compound & system & measured & theory & calculated direct gap E$_g$,dir [eV] \\
\hline
rock-salt aluminum nitride & biaxially strained by -3% in the (110) plane & AlN (F-43m): smallest direct gap 5.93 eV (film, spectroscopic ellipsometry) & hybrid DFT (HSE06) & 7.620 \\